indium(I) bromide (InBr) (I41/amd, No. 141) by HSE06+D3 → volume 30.8 Å³ per atom [observed: InBr (Cmcm): volume 32.67 Å³/atom (diffraction)]
2H-tungsten disulfide (P63/mmc, No. 194) by r²SCAN+D4 → volume 18.2 Å³ per atom [observed: volume 17.68 Å³/atom (diffraction)]
Pt2Ta (Immm, No. 71) by r²SCAN+rVV10 → volume 15.6 Å³ per atom [observed: Pt2Ta (Cmcm): volume 15.90 Å³/atom (diffraction)]
AsKMg (F-43m, No. 216) by DFT-r2SCAN → volume 25.9 Å³ per atom